Calculated properties

Task: estimate the WC result for matlockite-type PbFBr (remark: doubtful: it relaxed to a cell whose proportions differ from the given one's by over 8%).
Answer: volume 21.5 Å³/atom
As measured, it has a volume of 22.10 Å³/atom (diffraction).

Q: What does r2SCAN give for orthorhombic Pb2ZrTiO6 (space group #25) (remark: doubtful)?
A: The electron effective mass is 1.21 m_e.

Q: What does optB88-vdW give for rhombohedral Cd4SeTe3 (space group #160) ((10-10) biaxial strain, ε = +2%)?
A: The energy relative to the unstrained cell is 4.609 meV/atom and the mean in-plane stress, positive in tension is 1.040 GPa.

Task: estimate the PBEsol result for 27R-SiC (space group R3m) (+1.2% uniaxial strain along [1-100]).
Answer: mean transverse strain -0.177 %

Task: estimate the PBEsol result for tetragonal KNbO3 (under uniaxial strain of -0.75% in the [110] direction).
Answer: lowest optical phonon at the zone centre (negative if imaginary) -94.31 cm⁻¹, mean electronic relative permittivity 5.707 and long-wavelength refractive index (mean over directions) 2.389
Experiment gives unstrained KNbO3 (Amm2) an electronic permittivity of 4.69 and a refractive index of 2.2912 (single crystal, at 600 nm).

Task: estimate the SevenNet-0 (machine-learned potential) result for SrHfZn2 (space group P4/mmm) (+1% uniaxial strain along [001]).
Answer: energy relative to the unstrained cell 0.266 meV/atom and uniaxial stress, positive in tension 0.372 GPa

Q: What does PET-OMAD-S (machine-learned potential) give for hexagonal BaAu5 (space group #191) (under uniaxial strain of +4.5% in the [1-100] direction)?
A: The energy relative to the unstrained cell is 8.783 meV/atom and the uniaxial stress, positive in tension is 2.745 GPa.

Task: estimate the PBE+D3(BJ) result for In9Al2GaTe3Se9 (space group P31m) (+2% biaxial strain in the (0001) plane, other dimensions held) (remark: doubtful: the gap is so narrow that the bands may be inverted).
Answer: electron effective mass 0.07 m_e